Task: estimate the rigid-ion Morse (force field) result for BaSr2Ti3O9 (space group Cmmm, #65).
Answer: G_Hill 92.17 GPa and VRH Young's modulus 233.4 GPa

Task: estimate the GGA-PBE result for KSn2Cl5 (space group I4/mcm) (at 4 GPa).
Answer: (V − V0)/V0 -17.68 %

Q: What does BLYP give for beta-GeTe?
A: The computed E_gap is 0.70 eV.
As measured, GeTe (R3m) has an optical gap of 0.5 eV.

Q: What does MEAM (force field) give for L10 CoPd?
A: The cell volume per atom is 12.9 Å³/atom.

Q: What does rev-vdW-DF2 give for WNb2ReS8 (space group Pmm2) (-3% biaxial strain in the (001) plane, other dimensions held)?
A: The N(E) within ~0.4 eV of EF is 0.281 states/eV per atom, the strain energy per atom is 17.79 meV per atom and the average of the two in-plane principal stresses (tension taken as positive) is -5.362 GPa.

Task: estimate the PBE+D3(BJ) result for ReSeTe (space group P-6m2).
Answer: cell volume per atom 21.7 Å³/atom

Q: What does PET-OMAD-S (machine-learned potential) give for hexagonal CdTe?
A: The elastic stiffness coefficient c44 is 11.59 GPa, the VRH Poisson's ratio is 0.354, the longitudinal acoustic velocity (polycrystalline average) is 3.156 km/s, the transverse sound velocity vt of the polycrystalline aggregate is 1.499 km/s and the θD from elastic constants is 154.5 K.
Experimentally, CdTe (phase not stated) has a Debye temperature of 158 K (low-temperature limit). Experimentally, CdTe (zincblende, F-43m) has a Poisson's ratio of 0.41, a longitudinal speed of sound of 3.4 km/s (300 K) and a transverse speed of sound of 1.7 km/s (300 K).

Q: What does GGA-PBE give for Hf2Nb2MoC5 (space group R-3m, #166) (on the lattice of Ta2Nb2MoC5)?
A: The N(E) within ~0.2 eV of EF is 0.306 states/eV per atom.

Task: estimate the GGA-PBEsol result for Sc5YN6 (space group C2/m, #12).
Answer: mean distance d_avg of the 6 nearest atoms from the Y site 2.329 Å

Q: What does GGA-PBEsol give for BaPb (space group Cmcm, #63)?
A: The formation enthalpy is -0.62 eV per atom.
Measurements on BaPb (Cmcm) find a formation enthalpy of -36 kcal/mol (298 K).

Q: What does revPBE give for TaMo3 (space group Pm-3n)?
A: The formation enthalpy is 0.07 eV per atom.

Q: What does PET-OMat-S (machine-learned potential) give for ordered PtGe0.25Si0.75 (space group R3m, #160)?
A: The cell volume per atom is 15.6 Å³/atom.

Task: estimate the r2SCAN+D3(BJ) result for WMoP2I2 (space group Pmc21, #26) (at 2 GPa).
Answer: distance from tungsten to the furthest atom in its first coordination sphere 2.979 Å and (V − V0)/V0 -4.465 %

Task: estimate the GGA-PBE result for Li2ScInO4 (space group I-4m2, #119).
Answer: formation enthalpy -2.34 eV per atom

Task: estimate the r2SCAN+rVV10 result for ScTaNi2Ga2 (space group Pmc21) (on the lattice of ScTaPt2Ga2).
Answer: N(E) within ~0.4 eV of EF 0.733 states/eV per atom

Q: What does GGA-PBE give for Hf4Fe6CoGe6 (space group Im-3m, #229)?
A: The magnetic moment per atom is 0.29 μB per atom.

Task: estimate the GGA-PBE result for Ti2GeO (space group Cmmm, #65) (on the lattice of Ti2SnO).
Answer: N(E) within ~0.2 eV of EF 0.433 states/eV per atom and average Fermi velocity 3.350 10⁵ m/s

Task: estimate the GGA-PBEsol result for a 2D sheet of NiOCl (on the lattice of CrOCl).
Answer: N(E) within ~0.2 eV of EF 0.730 states/eV per atom and spin polarization around the Fermi energy 25.95 %

Q: What does GGA-PBE give for B1 ZnO (-3% biaxial strain in the (110) plane, other dimensions held) (remark: without LO-TO splitting)?
A: The ω_max(Γ) is 307 cm-1.
Measurements on ZnO (P63mc) find a highest zone-centre phonon of 552 cm⁻¹ (the silent B1 mode, at 10 K, by inelastic neutron scattering, on a single crystal).

Q: What does PET-MAD-S 1.6+D3(BJ) (machine-learned potential) give for ordered InP0.4Sb0.6 (space group R3m, #160)?
A: The lowest q = 0 optical phonon frequency ν_opt (minus sign if imaginary) is 26.87 cm-1.

Task: estimate the GGA-PBE result for Ge2SiC (space group P3m1, #156) (-1.5% biaxial strain in the (0001) plane).
Answer: cell volume per atom 16.5 Å³/atom

Q: What does GGA-PBEsol give for HfWSiGe (space group Pmmm, #47)?
A: The computed E_gap is 0.00 eV.

Q: What does GGA-PBE give for In2CN (space group P4/mmm, #123) (on the lattice of Zr2CN)?
A: The N(E) within ~0.2 eV of EF is 0.426 states/eV per atom and the average Fermi velocity is 5.391 10⁵ m/s.

Task: estimate the LDA result for K6ZnTe4 (space group P63mc, #186) (remark: doubtful: it includes the strain energy of another functional's geometry).
Answer: formation enthalpy -0.95 eV per atom